Compound & Symmetry & Case & Method & Result & lab value \\
\hline
tetragonal CaGeN$_2$ & I-42d, No. 122 & - & r2SCAN meta-GGA & maximum electromechanical coupling coefficient k_t² 9.6 %; d$_{33}$,max 46.6 pC/N; maximum longitudinal piezoelectric stress coefficient 1.72 C/m²; maximum e$_{31}$,f 4.25 C/m²; maximum longitudinal piezoelectric voltage coefficient 180.8 mV m/N; maximum piezoelectric energy-harvesting FOM (e$_{31}$,f)²/(ε_0ε_r) 96.7 GPa & - \\
trigonal BaMg$_2$P$_2$ & P-3m1, No. 164 & - & r²SCAN, of the electrons alone, at long wavelengths & birefringence Δn 0.049; index of refraction 2.691 & - \\
LiScF4 & I41/a & - & r2SCAN meta-GGA & lattice thermal conductivity along the most conductive direction at room temperature (BTE, r2SCAN) 5.25 W/m·K; phonon mean free path at 50% cumulative lattice thermal conductivity at room temperature (BTE, r2SCAN) 11.3 nm; average lattice thermal conductivity κ$_L$ at room temperature without isotope scattering (Boltzmann transport equation, r2SCAN) 5.17 W/m·K; proportion of heat-carrying phonon scattering due to four-phonon interactions in an r2SCAN BTE calculation at room temperature 8 % & - \\
rhombohedral Ga$_2$ISr$_2$ & R-3m, No. 166 & - & r2SCAN meta-GGA & theoretical density 4.77 g cm⁻³; E$_{compound}$ − E$_{competing}$ phases -61 meV per atom; cohesive energy 3.14 eV per atom; DOS at the Fermi level 0.26 per eV per atom & - \\
famatinite-type AsCu$_3$Se$_4$ & - & - & isotropic Eliashberg theory in PBEsol & superconducting critical temperature T$_c$ from the isotropic Eliashberg equations 0.0 K & - \\
orthorhombic antimony selenobromide & Pnma, No. 62 & - & rev-vdW-DF2 & theoretical density 5.37 g cm⁻³; E$_{compound}$ − E$_{competing}$ phases -39 meV per atom & density 5.57 g/cm³ (298 K, X-ray) \\
tetragonal lanthanum oxychloride & P4/nmm, No. 129 & - & r2SCAN meta-GGA & net spin moment 0.00 μ_B/atom & - \\
tetragonal CdGeNa$_2$S$_4$ & I-4, No. 82 & - & r²SCAN+rVV10 & net spin moment 0.00 μ_B/atom & - \\
RbHCl2 & Pnnm & - & r²SCAN+rVV10 & cell volume per atom 30.9 Å³ per atom & - \\
SbSI & Pnma & - & HSE06+D3 & cell volume per atom 27.8 Å³ per atom & volume 29.49 Å³/atom (diffraction) \\
tetragonal B$_2$Pt$_2$Rb & I4/mmm, No. 139 & - & r2SCAN meta-GGA & cell volume per atom 19.8 Å³ per atom & - \\
chalcopyrite copper indium telluride & - & - & r²SCAN+rVV10 & theoretical density 6.04 g cm⁻³; E$_{compound}$ − E$_{competing}$ phases -27 meV per atom; cohesive energy 3.28 eV per atom & density 6 g/cm³ (chalcopyrite), cohesive energy 2.78 eV per atom (heat of atomization) \\
cubic AlMgRh$_2$ & Fm-3m, No. 225 & - & r2SCAN meta-GGA & theoretical density 7.75 g cm⁻³; E$_{compound}$ − E$_{competing}$ phases -15 meV per atom; cohesive energy 4.94 eV per atom; DOS at the Fermi level 0.27 per eV per atom & - \\
Li4MgInSn4 & P4/mmm & - & r2SCAN meta-GGA & net spin moment 0.00 μ_B/atom & - \\
hexagonal Br$_3$CsRu & P6$_3$/mmc, No. 194 & - & r2SCAN meta-GGA & cell volume per atom 31.3 Å³ per atom & - \\
Na4CaBi2 & R-3m & start: r²SCAN & GW (G0W0 from r²SCAN) & theoretical VBM–CBM gap 0.75 eV & - \\
orthorhombic sulfur dichloride & Aea2, No. 41 & - & r²SCAN+rVV10 & net spin moment 0.00 μ_B/atom & - \\
orthorhombic zinc diphosphide & Pna2$_1$, No. 33 & - & r2SCAN meta-GGA & cell volume per atom 19.6 Å³ per atom & ZnP2 (P41212): volume 19.99 Å³/atom (diffraction) \\
Heusler Ru2TaGa & Fm-3m & - & r²SCAN+rVV10 & net spin moment 0.00 μ_B/atom & - \\
trigonal Au$_2$C$_2$NTi$_4$ & P-3m1, No. 164 & - & r2SCAN meta-GGA & enthalpy of formation -1.03 eV per atom & - \\
Sr2AlSbO6 & Fm-3m & - & r²SCAN with spin-orbit coupling & r2SCAN valence-band split-off energy 0.019 eV; VB-edge spin splitting Δ$_v$ from r2SCAN 0.000 meV; Rashba parameter at the VBM (r2SCAN) 0.00 eV Å; CBM spin splitting (r2SCAN) 0.000 meV; r²SCAN conduction-band-edge Rashba constant 0.00 eV Å & - \\
rhombohedral Cs$_4$MgP$_2$ & R-3m, No. 166 & - & HSE06 hybrid DFT & theoretical smallest direct band-gap energy E$_g$,dir 1.50 eV & - \\
NaSb2O2Cl3 & C2/m & - & r²SCAN+rVV10 & enthalpy of formation -1.49 eV per atom & - \\
orthorhombic GePSbZn & P222$_1$, No. 17 & - & HSE06 hybrid DFT & theoretical smallest direct band-gap energy E$_g$,dir 1.33 eV; theoretical fundamental gap including spin–orbit effects 1.19 eV & - \\
LiTaO3 & R-3c & - & r²SCAN+rVV10 & average electron effective mass 0.68 mₑ & - \\
LuHfW3Re & R3m & - & linear response in PBEsol & electron-phonon coupling constant λ 0.22 & - \\
TlI-type silver chloride & - & - & r2SCAN meta-GGA & enthalpy of formation -0.61 eV per atom & AgCl (Fm-3m): formation enthalpy -127.1 kJ/mol (298 K) \\
trigonal CrSe$_3$Si & P312, No. 149 & - & r²SCAN+rVV10 & enthalpy of formation -0.49 eV per atom & - \\
CaCu5-type Fe$_5$Y & P6/mmm, No. 191 & - & r2SCAN meta-GGA & highest magnetic moment on any atom 2.78 Bohr magnetons; μ$_{0M}$ 1.58 T; spin polarization ratio at the Fermi energy (absolute value) 65 %; energy of the lowest non-ferromagnetic order relative to the ferromagnetic state 163 meV per magnetic atom & - \\
triclinic yttrium amide & P-1, No. 2 & - & r²SCAN+D3 & theoretical smallest direct band-gap energy E$_g$,dir 3.12 eV & - \\
Cd2P2Se6 & R-3 & - & vdW-DF3-opt2 & cell volume per atom 24.4 Å³ per atom & - \\
tetragonal cadmium indium sulfide & I-4, No. 82 & - & r2SCAN meta-GGA & average electron effective mass 0.23 mₑ & CdIn2S4 (Fd-3m): electron mass 0.17 m_e (Faraday effect) \\